We ran PBEsol on BaAg2S2 in P-3m1 and found that its volume per atom is 23.0 Å³/atom. Experimentally, it has a volume of 23.97 Å³/atom (diffraction).

When WC-type VN in P-6m2 is calculated with LAK (remark: doubtful), the density of states within about 0.2 eV of the Fermi energy is 0.097 states/eV per atom.

When tetragonal ordered Ba0.5Ca0.5TiO3 in P4/mmm, No. 123 (+0.8% uniaxial strain along [110]) is calculated with PBE, the calculated E_g is 1.78 eV.

When rhombohedral NbInCs4Br12 in R-3m, No. 166 (-0.8% uniaxial strain along [11-20]) is calculated with HSE06@PBE, the calculated E_g is 2.02 eV.

We ran PBEsol on trigonal Si3CGe2 in P3m1, No. 156 (at 4 GPa) and found that its density of states within about 0.2 eV of the Fermi energy is 0.166 states/eV per atom.

We ran AM05 on B2 AuLu (on the lattice of YAu) and found that its c44 is 45.30 GPa, its Poisson's ratio (Voigt–Reuss–Hill average) is 0.301, its polycrystalline P-wave velocity is 3.240 km/s, its aggregate shear-wave velocity V_S is 1.730 km/s and its θ_D from the mean sound velocity is 204.5 K.

We ran PBE on SrAl2ZrO6 in R32 (remark: doubtful: it includes the strain energy of another functional's geometry) and found that its formation energy from the elements is -3.16 eV/atom.

When GeSiO4 in Cmmm (at 6 GPa) is calculated with PBEsol, the longest Si–neighbour distance in the first coordination sphere is 1.791 angstrom and the volume strain ε_V is -2.178 %.